MACE-MPA-0 (machine-learned potential) predicts that HfVO4 (Pmc21) has a volume of 18.9 Å³/atom.
MACE-MPA-0 (machine-learned potential) predicts that Al2YLuO6 (R32, No. 155) (1.5 GPa) has a volume of 10.1 Å³/atom.
DFT (LDA) predicts that In<sub>4</sub>NAs<sub>3</sub> (R3m) has a volume of 24.0 Å³/atom.
BLYP+D3 predicts that AuInI<sub>4</sub> (C2/m) (at 2 GPa) has a volume of 35.0 Å³/atom.
SevenNet-l3i5 (machine-learned potential) gives La<sub>2</sub>AuO<sub>4</sub> (I4/mmm) a volume of 15.7 Å³/atom.
DFT (PBE) gives NbSi<sub>2</sub>CGe<sub>2</sub> (P3m1) a volume of 15.9 Å³/atom.
DFT (PBEsol) predicts that Mn<sub>6</sub>ZnGaC<sub>2</sub> (P4/mmm) has a volume of 10.8 Å³/atom.
MACE-MPA-0 (machine-learned potential) predicts that LiYCu<sub>4</sub> (F-43m) (-2.25% uniaxial strain along [110]) has a volume of 15.5 Å³/atom.
DFT (PBEsol) predicts that tellurium (Pm-3m) (-1% uniaxial strain along [110]) has a volume of 31.3 Å³/atom. Experiment gives unstrained Te (P3121) a volume of 33.94 Å³/atom (diffraction).
PET-OMAD-S+D3(BJ) (machine-learned potential) gives β-Sn3N4 (P63/m) (-1% biaxial strain in the (0001) plane) a volume of 16.1 Å³/atom.
DFT (PBE) predicts that TaNb<sub>2</sub>VO<sub>10</sub> (Pm) has a volume of 13.8 Å³/atom.
DFT (PBE) predicts that TiV<sub>4</sub>Si<sub>3</sub> (I4/mcm) (+1.5% biaxial strain in the (001) plane) has a volume of 13.7 Å³/atom.
PET-OMat-S (machine-learned potential) gives Pt2Co2SiPd3 (Pm) a volume of 14.0 Å³/atom.
PET-OMat-S (machine-learned potential) predicts that Hf<sub>8</sub>Al<sub>4</sub>CN<sub>3</sub> (P-3m1) has a volume of 16.1 Å³/atom.
MACE-MPA-0 (machine-learned potential) gives potassium arsenite (Pbcm) (-2% biaxial strain in the (100) plane) a volume of 18.9 Å³/atom. As measured, unstrained KAsO2 (Pbcm) has a volume of 18.03 Å³/atom (diffraction).
DFT (PBEsol) gives Si<sub>3</sub>C (R3m) (-2% uniaxial strain along [0001]) (remark: doubtful: the k-mesh, or the interpolation on it, may be too coarse) a volume of 14.2 Å³/atom.